According to DD-r2SCANH, Sc6AsN5 (space group P31m) (+1% biaxial strain in the (0001) plane) has a theoretical smallest direct gap of 2.998 eV. At the DFT (PBEsol) level, rhombohedral WMoCa6O12 (space group R-3, No. 148) (remark: doubtful) shows a hole mass (harmonic mean over directions) of 3.299 m_e. At the PBE0@PBE level, AlB5N6 (space group P3m1) (-1.2% biaxial strain in the (10-10) plane) shows a theoretical smallest direct gap of 7.057 eV. According to DFT (PBEsol), Ag2CaI4 (space group C2/m) (remark: doubtful) has a hole mass (harmonic mean over directions) of 0.510 m_e. At the r2SCAN+D3(BJ) level, trigonal W2TaS4Se2 (space group P3m1, No. 156) (+1.5% biaxial strain parallel to (0001)) shows a lattice constant a of 3.308 Å, a lattice constant c of 19.28 Å, a density of 7.589 g/cm³, a mean distance to the nearest neighbour of 2.480 Å, a shortest distance from S to its first shell of neighbours of 2.438 Å and a longest distance from S to its first shell of neighbours of 2.439 Å. At the r2SCAN meta-GGA level, tetragonal Rh5Os4 (space group I4/mmm, No. 139) shows a volume of 13.9 Å³/atom. At the SevenNet-0 (machine-learned potential) level, rhombohedral Ni2Cu3Pd2 (space group R3m, No. 160) shows a volume of 12.8 Å³/atom. At the GLLB-SC level, HfS3 (space group P21/m) (+3% uniaxial strain along [100], other dimensions held) shows an electron effective mass of 0.63 m_e. According to vdW-DF-C09, ε-molybdic oxide ([100]–[010] shear strain: +4.5%) has a hole mass (harmonic mean over directions) of 1.676 m_e, an energy relative to the unstrained cell of 5.345 meV/atom and a shear stress of 3.137 GPa. According to BEEF-vdW, trigonal Pd2SmLiP2 (space group P-3m1, No. 164) (remark: doubtful: it includes the strain energy of another functional's geometry) has a formation energy of -0.83 eV/atom. According to HSE06 hybrid DFT, hexagonal TaCr2TiC2 (space group P63/mmc, No. 194) (remark: doubtful: the cells may be in different spin or electronic states, so their differences needn't come from the stated change) has a formation energy of 0.05 eV/atom. According to DFT (PBEsol), monoclinic Sc6As4TeS (space group C2/m, No. 12) (-1% axial strain in the [001] direction) has a volume of 20.0 Å³/atom. According to DFT (PBEsol), Y2NiPdSn (space group Imm2) has a formation energy of -0.78 eV/atom. At the DFT-LDA level, delafossite AgScO2 shows a theoretical smallest direct gap of 2.679 eV. According to rVV10, RhCo3 (space group P-6m2) has a formation energy of 0.06 eV/atom. At the r2SCAN+D3(BJ) level, monoclinic C7H8S (space group P21, No. 4) (+3.6% biaxial strain parallel to (010)) shows a volume of 10.5 Å³/atom. At the r2SCAN+D3(BJ) level, tetragonal C4H12I2CuN20 (space group P4nc, No. 104) shows a hole mass (harmonic mean over directions) of 1.016 m_e and a largest spin moment on one atom of 0.678 μB. According to DFT (PBEsol), trigonal CsScSe2O8 (space group P-3m1, No. 164) (remark: doubtful: two programs disagree under PBEsol) has a hole mass (harmonic mean over directions) of 3.307 m_e. According to DFT (PBEsol), CaSnSeO6 (space group P312) has a formation energy of -1.66 eV/atom. According to r2SCAN meta-GGA, monoclinic SbGa3Se4Te2 (space group Cm, No. 8) (+0.8% axial strain in the [100] direction) (remark: doubtful) has a hole mass (harmonic mean over directions) of 0.823 m_e. According to HSE06 hybrid DFT, trigonal PbBa2Te3 (space group P-3m1, No. 164) has a theoretical band gap of 2.30 eV. According to HSE06 hybrid DFT, BeCd2Te3 (space group Cmc21) has a theoretical smallest direct gap of 2.254 eV and a median energy of the optical transitions of 5.167 eV. At the DFT (PBEsol) level, tetragonal Ag2CaSe4 (space group I41/a, No. 88) shows a formation energy of -0.49 eV/atom. At the rVV10 level, monoclinic SbAsTe3 (space group C2/m, No. 12) shows a formation energy of -0.04 eV/atom. According to r2SCAN+D3(BJ), rhombohedral GaAlIn2Se6 (space group R3m, No. 160) (uniaxial ε_[11-20] = +1.5%, ε⊥ = 0) has a mean distance to the nearest neighbour of 2.491 Å, a shortest distance from Ga to its first shell of neighbours of 2.344 Å and a longest distance from Ga to its first shell of neighbours of 2.504 Å. At the r2SCAN meta-GGA level, tetragonal Ti2BaCaO6 (space group P4mm, No. 99) shows a volume of 12.2 Å³/atom. At the DFT (PBEsol) level, trigonal RhC6N6H3 (space group P-31m, No. 162) shows a formation energy of 0.25 eV/atom. According to BEEF-vdW, monoclinic In2Se (indium(I) selenide) (space group C2/m, No. 12) has a theoretical band gap of 0.00 eV. According to HSE06 hybrid DFT, orthorhombic ScLaO2Se (space group Cmcm, No. 63) (+3.6% axial strain in the [100] direction) has a volume of 18.4 Å³/atom. At the MACE-MPA-0 (machine-learned potential) level, tetragonal Cu2KPO4 (space group I-42m, No. 121) shows a lowest optical phonon at the zone centre (negative if imaginary) of -81.93 cm⁻¹. Experiment gives CuInTe2 (I-42d) a volume of 29.33 Å³/atom (diffraction). At the SCAN level, orthorhombic CuInTe2 (copper indium telluride) (space group Pmn21, No. 31) shows a volume of 29.8 Å³/atom. At the DFT (PBEsol) level, orthorhombic MnCa3N3 (space group Cmcm, No. 63) (remark: not the ground state) shows a formation energy of -0.99 eV/atom.